formula  symmetry  case  experiment  theory  remark  maximum atom-resolved spin moment [μ_B]
orthorhombic Na2VO3  Cmc21, No. 36  in the Na2SiO3 lattice  -  DFT (r2SCAN)  -  0.982
CdCl2-type nickel(II) chloride  -  -  ordered moment = 2.11 μB (for Ni)  DFT (LDA)  -  1.389
cubic CoZnCr4O8  F-43m, No. 216  -  -  PBE+U  -  2.960
tetragonal Ta3VS10  P4mm, No. 99  at a pressure of 2 GPa  -  vdW-DF-cx  doubtful  0.412